Computed values

[HSE] ordered Mg₀.₅Zn₀.₅Se (space group P6₃mc, no. 186): calculated band gap = 2.6 eV
[PW91] nickel monoaluminide (001) surface (space group P2₁3, no. 198), 9.3 Å thick film: calculated band gap = 0.0 eV; vs measured: bulk NiAl (CsCl structure, Pm-3m): band gap = 0 eV (metallic, no gap)
[HSE06@PBE] argutite (germanium dioxide), (100) facet, 13.3 Å thick film: calculated band gap = 3.6 eV; vs measured: bulk GeO2 (rutile, P42/mnm): band gap = 4.6 eV
[r²SCAN] hafnium germanate (space group Cmmm, no. 65): calculated band gap = 2.0 eV
[r²SCAN] MgZn3O4 (space group R-3m), (11-20) surface, 7.6 Å film: calculated band gap = 0.6 eV; vs measured: MgZn3O4 (alloy, P63mc): band gap = 3.83 eV (film, optical absorption)
[rVV10] ordered W₀.₅Mo₀.₅O₃ (space group Pm, no. 6): calculated band gap = 1.5 eV
[HSE06@PBE] 14H-cadmium iodide, two-dimensional structure, 1-layer: calculated band gap = 3.3 eV; vs measured: bulk CdI2 (phase not stated): band gap = 3.5 eV
[GGA-PBEsol] chromium, (111) thin film, t ≈ 7 Å, outermost Cr atoms replaced with Mn (remark: doubtful): calculated band gap = 0.0 eV
[HSE06@PBE] potassium fluoride (001) surface (space group Fm-3m, no. 225), 10.6 Å thick film: calculated band gap = 7.2 eV; vs measured: bulk KF (rocksalt, Fm-3m): band gap = 10.7 eV
[HSE06@PBE] alpha-germanium selenide: calculated band gap = 1.4 eV; vs measured: band gap = 1.13 eV (single crystal, room-temperature absorption)
[LDA] ordered Zr₀.₅Ti₀.₅Si₂ (110) surface (space group F222, no. 22), 4.2 Å thick film: calculated band gap = 0.0 eV
[HSE06@PBE] Sn₂GeN₄ (space group I-42d, no. 122): calculated band gap = 1.7 eV